Computed values

C(111) surface (Fd-3m), d_slab = 4.1 Å, hydrogen termination
functional: hybrid DFT (HSE06)
calculated lowest direct band-gap energy E_dir: 3.886 eV
experimental value: bulk C (diamond, Fd-3m): smallest direct gap 7.12 eV (single crystal, 133 K, reflectance)

AgInP2Se6 (P-31c), isolated sheet, 2 monolayers
functional: GW (G₀W₀@r2SCAN)
calculated lowest direct band-gap energy E_dir: 2.284 eV

Ca3SnSe4 (P4/mmm), (110) surface, 14.7 Å film
functional: hybrid DFT (HSE06)
calculated lowest direct band-gap energy E_dir: 1.128 eV

MgTe2 (Pnnm)
functional: hybrid DFT (HSE06)
calculated lowest direct band-gap energy E_dir: 1.501 eV

Rb4OBr2 (I4/mmm), (100) surface, 8.1 Å film
functional: hybrid DFT (HSE06)
calculated lowest direct band-gap energy E_dir: 1.481 eV

AgInHfS3 (Cmcm), (010) surface, 22.5 Å film
functional: hybrid DFT (HSE06)
calculated lowest direct band-gap energy E_dir: 1.046 eV

InAlSe2 (P-1)
functional: hybrid DFT (HSE06)
calculated lowest direct band-gap energy E_dir: 1.374 eV

TlHgCl3(010) surface (Pnma), d_slab = 8.6 Å
functional: hybrid DFT (HSE06)
calculated lowest direct band-gap energy E_dir: 3.998 eV
experimental value: bulk TlHgCl3 (Pnma): band gap 2.74 eV (single crystal, 292 K, optical absorption edge)

KScSe2(11-20) surface (R-3m), d_slab = 9.9 Å
functional: HISS
calculated lowest direct band-gap energy E_dir: 2.750 eV

Cs2PbF6 (P-3m1)
functional: DFT (LDA)
calculated lowest direct band-gap energy E_dir: 3.798 eV

Bi5SbSe3Te6 (Cm), sheet, 1 layer
functional: SCAN+rVV10
calculated lowest direct band-gap energy E_dir: 1.138 eV

Al2O3(010) surface (C2/c), d_slab = 5.7 Å
functional: hybrid DFT (HSE06)
calculated lowest direct band-gap energy E_dir: 5.086 eV
experimental value: bulk Al2O3 (α (sapphire), R-3c): band gap 8.8 eV

HfGeO4 (P21212)
functional: MS0
calculated lowest direct band-gap energy E_dir: 3.720 eV

Mo5S6Se4 (Cm), isolated sheet, 2 monolayers
functional: r2SCAN+D3(BJ)-ATM
calculated lowest direct band-gap energy E_dir: 1.643 eV

CuSiAsS (R3m), (11-20) surface, 9.4 Å film
functional: r2SCAN+SOC
calculated lowest direct band-gap energy E_dir: 0.737 eV

CsAcSSe(11-20) surface (R3m), d_slab = 6.7 Å
functional: sX-LDA
calculated lowest direct band-gap energy E_dir: 2.290 eV

NaAlF4 (Cmcm)
functional: HSEsol
calculated lowest direct band-gap energy E_dir: 9.115 eV

SnS2 (I-42d)
functional: GW (G₀W₀@PBEsol)
calculated lowest direct band-gap energy E_dir: 3.172 eV
experimental value: SnS2 (P-3m1): smallest direct gap 2.88 eV (optical measurement)

anti-PbCl2-type Cs2S(010) surface, d_slab = 13.2 Å
functional: hybrid DFT (HSE06)
calculated lowest direct band-gap energy E_dir: 2.250 eV

LaCoC(010) surface (P21/c), d_slab = 6.2 Å
functional: hybrid DFT (HSE06)
calculated lowest direct band-gap energy E_dir: 0.574 eV

BaSr2CaSb2O(100) surface (I4mm), d_slab = 4.9 Å
functional: hybrid DFT (HSE06)
calculated lowest direct band-gap energy E_dir: 1.211 eV

LaScO3(001) surface (P21/m), d_slab = 12.8 Å
functional: hybrid DFT (HSE06)
calculated lowest direct band-gap energy E_dir: 4.816 eV
experimental value: bulk LaScO3 (Pnma): band gap 6.0 eV (onset of optical conductivity)

FeSbSe(010) surface (P21/c), d_slab = 6.0 Å
functional: hybrid DFT (HSE06)
calculated lowest direct band-gap energy E_dir: 1.204 eV

AlB3N2P2 (Cm)
functional: HSE06+D3
calculated lowest direct band-gap energy E_dir: 3.061 eV
median photon energy of the optical transitions: 7.349 eV

BaAu2SiSe4 (I222), (001) surface, 12.4 Å film
functional: hybrid DFT (HSE06)
calculated lowest direct band-gap energy E_dir: 2.153 eV

Na2CrO4(100) surface (I-42m), d_slab = 5.5 Å
functional: hybrid DFT (HSE06)
calculated lowest direct band-gap energy E_dir: 4.721 eV

KTlI2(11-20) surface (R-3m), d_slab = 7.4 Å
functional: hybrid DFT (HSE06)
calculated lowest direct band-gap energy E_dir: 3.254 eV

Cu2GeSe3(010) surface (Cmc21), d_slab = 10.1 Å
functional: r2SCAN+D3(BJ)-ATM
calculated lowest direct band-gap energy E_dir: 0.557 eV
experimental value: bulk Cu2GeSe3 (Imm2): band gap 0.78 eV

BaAg2Te2(010) surface (Pnma), d_slab = 9.2 Å
functional: hybrid DFT (HSE06)
calculated lowest direct band-gap energy E_dir: 1.871 eV

Na3LaCl6(11-20) surface (R-3), d_slab = 10.5 Å
functional: HISS
calculated lowest direct band-gap energy E_dir: 6.361 eV

Ga3TeSeS (Cm)
functional: PBEsol+D3(BJ)
calculated lowest direct band-gap energy E_dir: 0.916 eV

Ba2AuP, slab cut parallel to the (110) plane, approximately 8 Å thick, indexed in the ordered unit cell, with Sb on the outermost P sites
functional: hybrid DFT (HSE06)
calculated lowest direct band-gap energy E_dir: 0.459 eV